Q: What does GGA-PBE give for a (100)-oriented ordered PbS₀.₅Se₀.₅ surface [No. 129] (slab thickness = 8.6 Å)?
A: The E_vac − E_CBM is 3.47 eV.

Q: What does DFT-LDA give for a two-dimensional crystal of BN [No. 42] (2 layers thick)?
A: The E_vac − E_CBM is 2.07 eV.
Experimentally, BN (cubic, F-43m) has an electron affinity of -0.3 eV.

Task: estimate the RPBE result for the (110) surface of SiSn [F-43m] (8.6 Å film, hydrogen-capped).
Answer: E_vac − E_CBM 3.17 eV

Task: estimate the PBE+D3 result for the (001) surface of rutile SnO2 [P42/mnm] (4.8 Å film).
Answer: E_vac − E_CBM 5.90 eV
Measurements on SnO2 (P42/mnm) find an electron affinity of 4.8 eV.

Task: estimate the RPBE+D3 result for a (110)-oriented rock-salt MgO surface (slab thickness = 13.4 Å).
Answer: E_vac − E_CBM 2.33 eV
In experiments on MgO (Fm-3m), the electron affinity is 1 eV.

Task: estimate the LAK result for a (001)-oriented rutile-type ZrO₂ surface [No. 136] (slab thickness = 6.5 Å).
Answer: E_vac − E_CBM 2.30 eV
As measured, ZrO2 (phase not stated) has an electron affinity of 2.5 eV.

Task: estimate the GGA-PBE result for a (110)-oriented ordered SnS₁.₅Te₀.₅ surface [No. 44] (slab thickness = 5.4 Å).
Answer: E_vac − E_CBM 4.82 eV

Q: What does WC give for a (10-10)-oriented wurtzite GaN surface [No. 186] (slab thickness = 8.3 Å)?
A: The E_vac − E_CBM is 4.39 eV.
In the lab, the (10-10) surface of GaN (P63mc) shows an electron affinity of 4.06 eV ((10-10) face, scanning tunnelling spectroscopy in vacuum).

Q: What does GGA-PBEsol give for a (010)-oriented GaAlS₃ surface [No. 9] (slab thickness = 12.8 Å)?
A: The E_vac − E_CBM is 4.29 eV.

Task: estimate the DFT-LDA result for a (11-20)-oriented ordered Ga₀.₅Al₀.₅P₀.₅Sb₀.₅ surface [No. 160] (slab thickness = 6.2 Å).
Answer: E_vac − E_CBM 5.10 eV

Task: estimate the GGA-PBEsol result for a (11-20)-oriented surface of bromellite (BeO) (slab thickness = 13.5 Å).
Answer: E_vac − E_CBM 1.24 eV
In the lab, BeO (P63mc) shows an electron affinity of 1.5 eV.

Q: What does GGA-PBE give for the (100) surface of Sc3GaN4 [I4/mmm] (6.7 Å film)?
A: The E_vac − E_CBM is 2.81 eV.

Task: estimate the PBE+D2 result for a (100)-oriented ferroelectric NaNO₂ surface (slab thickness = 3.5 Å).
Answer: E_vac − E_CBM 2.88 eV

Task: estimate the HSE06@PBE result for a (0001)-oriented Y₂O₃ surface [No. 167] (slab thickness = 7.6 Å).
Answer: E_vac − E_CBM 1.09 eV
When Y2O3 (Ia-3) is measured, the electron affinity is 1.84 eV.

Q: What does GGA-PBEsol give for the (100) surface of In3AsSb2 [I-4m2] (4.5 Å film)?
A: The E_vac − E_CBM is 3.95 eV.

Q: What does GGA-PBEsol give for a (11-20) film of ScInN2 (about 8 Å thick ({110} on the underlying cubic axes))?
A: The E_vac − E_CBM is 3.95 eV.

Task: estimate the HSE result for the (11-20) surface of MgSiO3 [R3c] (9.8 Å film).
Answer: E_vac − E_CBM 2.68 eV

Task: estimate the HSE06@PBE result for a two-dimensional crystal of orthorhombic GeS (4 layers thick).
Answer: E_vac − E_CBM 3.29 eV
In the lab, GeS (Pnma) shows an electron affinity of 4.11 eV (photoemission ionisation energy minus band gap).

Q: What does GGA-PBEsol give for a (001)-oriented B1 KCl surface (slab thickness = 6.2 Å)?
A: The E_vac − E_CBM is 1.24 eV.
Measurements on KCl (Fm-3m) find an electron affinity of 0.6 eV (published photoelectric threshold minus luminescence-excitation gap).

Task: estimate the PBE+D3(BJ) result for the (110) surface of tetragonal SiS2 [I-42d] (17.1 Å film).
Answer: E_vac − E_CBM 4.30 eV

Task: estimate the GGA-PBEsol result for the (11-20) surface of Ga2Al3As5 [R3m] (8.1 Å film).
Answer: E_vac − E_CBM 4.04 eV

Task: estimate the DFT-LDA result for a sheet of InBr3 [C2/m] (1 layer).
Answer: E_vac − E_CBM 4.32 eV

Q: What does r2SCAN+D3(BJ) give for a sheet of InGaSe2 [P3m1] (4 layers) (remark: doubtful)?
A: The E_vac − E_CBM is 4.98 eV.

Q: What does PBE+rVV10L give for the (11-20) surface of delafossite CuRhO2 [R-3m] (9.2 Å film)?
A: The E_vac − E_CBM is 4.56 eV.